Formula  Space group  Case  Theory  Remark  Result  observed
hafnium zirconate  I4$_1$/a  -  PBE0@PBE  -  calculated minimum direct band gap 6.984 eV  -
Al1 Ga4 In1 N6  Cm  -  MACE-MPA-0 (machine-learned potential)  -  VRH shear modulus G 93.74 GPa; Hill Young's modulus E$_H$ 234.1 GPa; polycrystalline Poisson's ratio ν (Hill average) 0.248; Vickers hardness (empirical model) 14.15 GPa; longitudinal wave velocity of the polycrystalline aggregate 6.977 km/s; v$_t$ (polycrystal) 4.036 km/s  -
antifluorite sodium monosulfide  -  (001)-plane biaxial strain: +1.6%  r2SCAN  -  mean atomic volume 23.2 Å^3/atom  unstrained Na2S (Fm-3m): volume 23.39 Å³/atom (diffraction)
HfTiNb2Si4  Pm  +0.75% biaxial strain in the (100) plane  r2SCAN  -  density of states within about 0.2 eV of the Fermi energy 0.467 states/eV per atom; E$_{strained}$ − E$_{unstrained}$ 1.722 meV/atom; direction-averaged in-plane stress σ$_{ip}$ (positive for tension) 2.529 GPa  -
Pd1 S1 Se1  Pca2$_1$  (001)-plane biaxial strain: +1.5%  rVV10  without LO-TO splitting  highest optical phonon frequency at Γ 340 cm^-1  -
Ni1 Pd1 Pt2  Pmmm  -  EAM (force field)  -  K$_0$ 248 GPa  -
C4 Mo1 Si2 W1  P3m1  P3m1-ordered, unlike-pair fraction 20%  r2SCAN  -  density of states within about 0.4 eV of the Fermi energy 0.367 states/eV per atom  -
dhcp palladium  -  P63/mmc before relaxation  LDA (VWN)  -  density of states within about 0.2 eV of the Fermi energy 2.251 states/eV per atom; avg. Fermi velocity v$_F$ 2.266 10⁵ m/s  -
strontium copper tungstate  I4/m  -  WC  -  magnetic moment per atom 0.00 Bohr magnetons per atom  -
Co2 O4 Pb1 Pd1  P2/m  uniaxial [010] strain of +0.75%  PET-OMat-S (machine-learned potential)  -  mean atomic volume 11.8 Å^3/atom  -
MnFe2Co2Ni7  Pmmm  -  WC  -  magnetic moment per atom 1.34 Bohr magnetons per atom  -
I1 Li1 O4  I4$_1$/a  -  PBEsol+D3  -  mean atomic volume 11.8 Å^3/atom  I1 Li1 O4 (P21/c): volume 14.40 Å³/atom (diffraction)